{"formula": "TbRu4P12", "sg": "Im-3", "xc": "DFT-r2SCAN", "atomic volume [Å3/atom]": 15.3}
{"formula": "intermetallic K6PdSn2", "sg": "R-3m", "xc": "DFT-r2SCAN", "atomic volume [Å3/atom]": 39.4}
{"formula": "MgSnN2 (magnesium tin nitride)", "sg": "Pna21", "xc": "DFT-r2SCAN", "atomic volume [Å3/atom]": 13.9}
{"formula": "Y6Bi17TiO36 (yttrium bismuth titanium oxide)", "sg": "P1", "xc": "DFT-r2SCAN", "atomic volume [Å3/atom]": 17.1}
{"formula": "intermetallic Nb3Au2", "sg": "I4/mmm", "xc": "DFT-r2SCAN", "atomic volume [Å3/atom]": 17.7, "observed": "volume 17.34 Å³/atom (diffraction)"}
{"formula": "CdCu2S2SiTe2", "sg": "Fmm2", "xc": "r²SCAN+rVV10", "atomic volume [Å3/atom]": 23.0}
{"formula": "monoclinic GeAs", "sg": "C2/m", "xc": "optB86b-vdW", "atomic volume [Å3/atom]": 23.4}
{"formula": "intermetallic V8Tc", "sg": "I4/mmm", "xc": "DFT-r2SCAN", "atomic volume [Å3/atom]": 13.3}
{"formula": "intermetallic Ti4NiBi2", "sg": "I4/mcm", "xc": "DFT-r2SCAN", "atomic volume [Å3/atom]": 19.4}
{"formula": "B4PF9", "sg": "Pnma", "xc": "DFT-r2SCAN", "atomic volume [Å3/atom]": 15.0, "observed": "volume 15.94 Å³/atom (diffraction)"}
{"formula": "BF5Zn", "sg": "C2/c", "xc": "r²SCAN+rVV10", "atomic volume [Å3/atom]": 11.5}
{"formula": "AsPSnZn", "sg": "I212121", "xc": "DFT-r2SCAN", "atomic volume [Å3/atom]": 23.9}